compound  space group  case  theory  calculated E$_{gap}$ [eV]  lab value
Ag$_2$WTe$_4$  I$\bar{4}$2m  -  LDA  0.45  -
TiTaCr$_4$  F$\bar{4}$3m  +1% biaxial strain in the (110) plane  HSE03+SOC  0.00  -
BaSr$_3$SbBr$_5$  Imm2  -0.8% biaxial strain in the (010) plane  HSE  2.06  -
Ca$_2$Ta$_2$O$_7$  Fd$\bar{3}$m  at 7.5 GPa  HSE  3.81  -
As$_2$S$_2$Se  R$\bar{3}$m  on the lattice of Sb2S2Se  SG4  0.27  unstrained As2S2Se (amorphous): optical gap 1.79 eV (298 K, photon energy where absorption coefficient is about 8 cm-1, optical transmission)
CaGeN  P4/nmm  +3% uniaxial strain along [001]  HSE  0.00  -
CsTlO$_2$  R$\bar{3}$m  -2.25% biaxial strain in the (0001) plane, other dimensions held  mTASK  2.14  -
CaHfF$_6$  Fm$\bar{3}$m  -  PBE0-1/3  11.25  -
CrW$_2$  C2/m  on the lattice of VW2  HSE  0.00  -
AlSbO$_4$  P2$_1$/c  -  GGA-PBEsol  1.81  -
NaLiRaSnSe$_4$  I$\bar{4}$  +3.6% uniaxial strain along [001], other dimensions held  TASK  2.97  -
AuInTe$_2$  P1  +1.6% biaxial strain in the (001) plane, other dimensions held  GGA-PBEsol  0.56  -
NaAgF$_2$  P2$_1$/m  +2% uniaxial strain along [100], other dimensions held  evGW@r²SCAN  4.38  -
AgHfNbO$_5$  C2/c  -  HSE  3.85  -
AgGaCl$_4$  I$\bar{4}$  -  MS2  3.65  -
ordered Sn$_{0.25}$Si$_{0.75}$  R$\bar{3}$m  +1.5% biaxial strain in the (0001) plane  HSE  0.74  -
Hf$_2$Nb$_2$CN$_3$  Cmmm  -  GGA-PBEsol  0.00  -
WMo3Se4Te4  P3m1  -  r²SCAN+rVV10  0.51  -
ordered GaAs$_{0.5}$Sb$_{0.5}$  P3m1  at 6 GPa  GGA-PBEsol  0.00  GaAs0.5Sb0.5 (alloy, F-43m) at ambient pressure: band gap 0.81 eV
ZrAl$_3$  Pm$\bar{3}$m  at 12 GPa  GW (G0W0 from PBEsol)  0.00  ZrAl3 (tetragonal, I4/mmm) at ambient pressure: band gap 0 eV (a metal, no gap)
AgHS  Aem2  -  HISS  3.34  -
LiYTe$_2$  P3m1  -  DD-r²SCANH  2.27  -
scheelite-type ScVO$_4$  -  -  DD-r²SCANH  4.38  ScVO4 (I41/amd): optical gap 3.49 eV (77 K, lowest band of the luminescence excitation spectrum)
Ti$_3$S$_5$Se  Cm  on the lattice of Ge3S5Se  HSE  0.42  -